DFT results

Calculations on PbV2O6 in P-31m with HSE06 hybrid DFT yield a calculated band-gap energy of 1.11 eV. In the lab, PbV2O6 (Pnma) shows a band gap of 2.6 eV.
With HSE06 hybrid DFT, we obtain for Ra2YSbO6 in Fm-3m a calculated band-gap energy of 5.44 eV.
Calculations on rubidium calcium trichloride (RbCaCl₃) in R3̄c, #167 with r2SCAN meta-GGA yield an atomic volume of 30.4 Å3/atom.
Calculations on Tl₂MgSi₃Se₈ in C2/c, #15 with r2SCAN+rVV10 yield a magnetic moment of 0.00 μ_B/atom.
Calculations on BaBeSi in P63/mmc with r2SCAN meta-GGA yield a formation enthalpy of -0.23 eV/atom.
Calculations on CaNiAsH in P3m1, #156 with r2SCAN meta-GGA yield an intrinsic resistivity at 300 K of 15.8 μΩ cm.
With r2SCAN meta-GGA, we obtain for RbNbWO₆ in P2₁2₁2₁, #19 an ε∞ of 2.97, a minimum optical vibrational frequency of 25 cm-1, a maximum zone-center phonon frequency with LO-TO splitting of 994 cm-1 and a Reststrahlen band width (Re ε < 0) within 770–1250 cm⁻¹ of 16 cm-1.
Calculations on barium monoferrite (BaFe₂S₄) with r2SCAN meta-GGA yield an effective mass of electrons of 3.02 m_e.
With r2SCAN meta-GGA, we obtain for CsNdHgSe3 in Cmcm (remark: 4f levels left out) a calculated band-gap energy of 1.77 eV.
With HSE06 hybrid DFT, we obtain for rhombohedral antimony(III) selenide a calculated band-gap energy of 0.32 eV. As measured, Sb2Se3 (Pnma) has a band gap of 1.16 eV (indirect, optical absorption threshold).
With r2SCAN meta-GGA, we obtain for KNa₂S in P3̄m1, #164 an atomic volume of 33.1 Å3/atom.
Calculations on LiCu₂(BF₄)F₄ in P2₁/c, #14 with r2SCAN+rVV10 yield a calculated Eg^dir of 0.65 eV.